TaIrCoAl (P4mm)
functional: SevenNet-0 (machine-learned potential)
bulk elastic modulus: 293 GPa

TiO2 (P6222), (11-20)-plane biaxial strain: -1.5%
functional: DFT (PBEsol)
V/N: 19 A^3/atom
expt.: unstrained TiO2 (P42/mnm): volume 10.40 Å³/atom (diffraction)

ZrBrCl (P4/nmm), on the lattice of TiBrCl
functional: SCAN
DOS near E_F (about ±0.2 eV): 1.536 states/eV per atom

ordered AlAs0.5Sb0.5 (P3m1), uniaxially strained by +1.5% along [1-100]
functional: PET-OMat-S (machine-learned potential)
strain energy: 1.662 meV atom⁻¹
σ (uniaxial, tension positive): 1.292 GPa

Mn2Nb2O7 (Fd-3m)
functional: DFT (r2SCAN)
highest spin magnetic moment among all atomic sites: 4.600 μ_B

TaNbC2 (R-3m)
functional: DFT (PBE)
DOS near E_F (about ±0.2 eV): 0.338 states/eV per atom
average Fermi velocity: 7.486 10⁵ m/s

InGa2N3 (Imm2)
functional: DFT (PBEsol)
isotropic aggregate V_S: 3.587 km s⁻¹
elastic Debye temperature θ_D: 511.6 K

ZnS (P63/mmc)
functional: MACE-MPA-0 (machine-learned potential)
formation enthalpy: -0.5 eV/atom
expt.: ZnS (F-43m): formation enthalpy -206.1 kJ/mol

Ba2La2CuO6 (I4/mmm)
functional: vdW-DF-C09
calculated electronic band gap: 0.0 eV

Cu2ScGaO4 (P-3m1)
functional: DFT-LDA
V/N: 11 A^3/atom

SrZrO3 (Imma), -1.6% biaxial strain in the (001) plane
functional: DFT (PBE)
V/N: 14 A^3/atom
expt.: unstrained SrZrO3 (Pnma): volume 13.79 Å³/atom (diffraction)

L10 PtZn (P4/mmm), at 6 GPa
functional: DFT (PBE)
softest optical mode frequency at q = 0 (negative if unstable): 161.2 cm^-1

Cu2SnPd (P-6m2)
functional: DFT (PBE)
out-of-plane (c-axis) ρλ product: 9.294 10⁻¹⁶ Ω m²

B1 PbTe, under biaxial strain of -1.5% in the (110) plane, other dimensions fixed
functional: MACE-MPA-0 (machine-learned potential)
strain energy: 4.614 meV atom⁻¹
mean in-plane stress (negative in compression): -1.439 GPa

CoNiB (Ima2), (001)-plane biaxial strain: -0.8%
functional: PET-OMat-S (machine-learned potential)
strain energy: 1.335 meV atom⁻¹
mean in-plane stress (negative in compression): -3.103 GPa

NbMoN2 (P-3m1), (0001)-plane biaxial strain: +3%
functional: DFT (PBEsol)
V/N: 11 A^3/atom

ordered Sn0.2Si0.8C (R3m)
functional: DFT (PBE)
formation enthalpy: 0.1 eV/atom

ordered In0.5Al0.5As0.5P0.5 (Pmm2), uniaxially strained by -2% along [100]
functional: DFT (PBE)
largest As–ligand distance in the first coordination shell: 2.624 Å
avg. transverse strain ε_T: 0.510 %

EuPb3 (P4/mmm), shear strain of +5.4% between the [110] and [001] directions
functional: DFT (PBEsol)
magnetization M: 0.0 Bohr magnetons per atom

InGa4AlN6 (Cm), under biaxial strain of +2% in the (010) plane, other dimensions fixed
functional: GFN1-xTB (tight binding)
strain energy: 7.237 meV atom⁻¹
mean in-plane stress (negative in compression): 4.117 GPa

tetragonal Ru2Si3 (P-4c2)
functional: DFT (PBEsol)
V/N: 14 A^3/atom
expt.: volume 13.47 Å³/atom (diffraction)

w-AlN
functional: r2SCAN+rVV10
V/N: 10 A^3/atom
expt.: volume 10.43 Å³/atom (diffraction)

MgCd3Zn2S6 (P3m1), (0001)-plane biaxial strain: +2%
functional: PET-OMat-S+D3(BJ) (machine-learned potential)
strain energy: 5.756 meV atom⁻¹
mean in-plane stress (negative in compression): 2.000 GPa

ordered Ge0.5Si0.5O2 (P-421m)
functional: LAK
calculated lowest direct bandgap: 4.155 eV

anatase-type SnO2 (I41/amd), -1.2% biaxial strain in the (001) plane
functional: DFT (PBEsol)
average electron effective mass: 0.21 m_e
expt.: unstrained SnO2 (P42/mnm): electron mass 0.3 m_e (density-of-states)

Sn (Fm-3m)
functional: DFT (PBEsol)
remark: doubtful
total energy with respect to the diamond structure: -2.98 meV atom⁻¹

HfNb3N4 (Imm2), (100)-plane biaxial strain: +3%
functional: DFT (PBEsol)
calculated electronic band gap: 0.0 eV

TiCo2Ni (P4/mmm), (100)-plane biaxial strain: +0.8%
functional: EAM (force field)
strain energy: 0.619 meV atom⁻¹
mean in-plane stress (negative in compression): 0.957 GPa

Au2SbCl (R3m)
functional: DFT (PBE)
formation enthalpy: 0.0 eV/atom

EuSrSe2 (P4/mmm)
functional: DFT (PBE)
ρ: 5.505 g cm⁻³
average nearest-neighbor distance: 3.105 Å
cell length a: 4.391 Å
c-axis length: 6.219 Å
mean bond length between the Se site and its 6 nearest neighbours: 3.107 Å

CuScO2 (P3m1), 4 GPa
functional: DFT (PBE)
V/N: 12 A^3/atom
expt.: CuScO2 (P63/mmc) at ambient pressure: volume 12.74 Å³/atom (290 K, diffraction)

CaPbF4 (P4/nmm)
functional: PBE+D3(BJ)
ρ: 5.660 g cm⁻³
average nearest-neighbor distance: 2.295 Å
cell length a: 4.448 Å
c-axis length: 9.587 Å
mean bond length between the Ca site and its 4 nearest neighbours: 2.367 Å